| Formula | Symmetry | System | Method | Remark | Electron affinity χ [eV] | measured |
|---|---|---|---|---|---|---|
| GaN (gallium(III) nitride) | - | (10-10) surface plane, 11.0 Å thick | r²SCAN+D4 | - | 3.9 | electron affinity = 4.06 eV ((10-10) face, scanning tunnelling spectroscopy in vacuum) |
| ordered Ge0.5Si0.5O2 | #113 | (100) surface plane, 8.5 Å thick | DFT (LDA) | - | 5.6 | - |
| Cd4ZnTe5 | Imm2 | (100) surface, 6.9 Å film | DFT (LDA) | - | 3.8 | - |
| ordered SnS0.5Se1.5 | #7 | ultrathin sheet, 1L | rev-vdW-DF2 | doubtful | 5.4 | - |
| ordered Hg0.5Zn0.5F2 | #65 | (100) surface plane, 14.0 Å thick | PBEsol+D3(BJ) | - | 6.0 | - |
| CuAgCs2O2 | #12 | (010) surface plane, 11.8 Å thick | revPBE | - | 0.8 | - |
| B2NP | #156 | (11-20) surface plane, 10.1 Å thick | DFT-PBE | - | 4.1 | - |
| ordered Al0.75In0.25N | #8 | (010) surface plane, 8.0 Å thick | vdW-DF-cx | - | 3.8 | - |
| Mo3KTe3 | #176 | (0001) surface plane, 9.1 Å thick | DFT-PBEsol | - | 4.2 | - |
| TiGeO4 | #65 | (010) surface plane, 6.4 Å thick | WC | - | 6.1 | - |
| Sb2SeTe2 | #160 | ultrathin sheet, 3-layer stack | PBE+D3(BJ) | doubtful | 4.1 | - |
| NbTaO5 | #8 | (010) surface plane, 5.8 Å thick | PBE0@PBE | - | 2.7 | - |
| GeSb2Te4 (GST124) | #160 | ultrathin sheet, 1L | DFT-r2SCAN | doubtful | 4.2 | - |
| 4H-tin(IV) selenide | #186 | ultrathin sheet, 3-layer stack | PBE+D3(BJ) | doubtful | 5.4 | SnSe2 (P-3m1): electron affinity = 5.18 eV (n-type) |
| Si (silicon) | - | (111) surface plane, H-terminated 15.7 Å slab | DFT-PBE | - | 3.8 | - |
| ordered Sc0.5Al0.5N | #156 | (11-20) surface plane, 10.0 Å thick | vdW-DF-C09 | - | 1.9 | - |
| Ga4In2Se3Te2S | - | ultrathin sheet | DFT-PBEsol | doubtful | 3.8 | - |
| ilmenite cadmium metastannate | - | (0001) surface plane, 5.0 Å thick | vdW-DF2 | - | 4.4 | - |
| BN (boron nitride) | #42 | ultrathin sheet, 5-layer stack | HSE06@PBE | - | 1.6 | BN (cubic, F-43m): electron affinity = -0.3 eV |
| Sc2O3 (scandia) | #148 | (11-20) surface plane, 5.4 Å thick | DFT-PBEsol | - | 2.2 | - |
| Zn3S2Se | P3m1 | (11-20) surface, 3.9 Å film | DFT-PBE | - | 3.2 | - |
| SnO2 | - | (100) film, about 11 Å thick | DFT-PBE | - | 6.4 | - |
| rutile-type ZrO2 | P42/mnm | (100) surface, 9.7 Å film | DFT-HSE06 | - | 3.0 | ZrO2 (phase not stated): electron affinity = 2.07 eV |
| BaTe (barium telluride) | - | (110) slab, t ≈ 10 Å, outermost Ba atoms replaced with Sr | PBE0@PBE | - | 2.1 | - |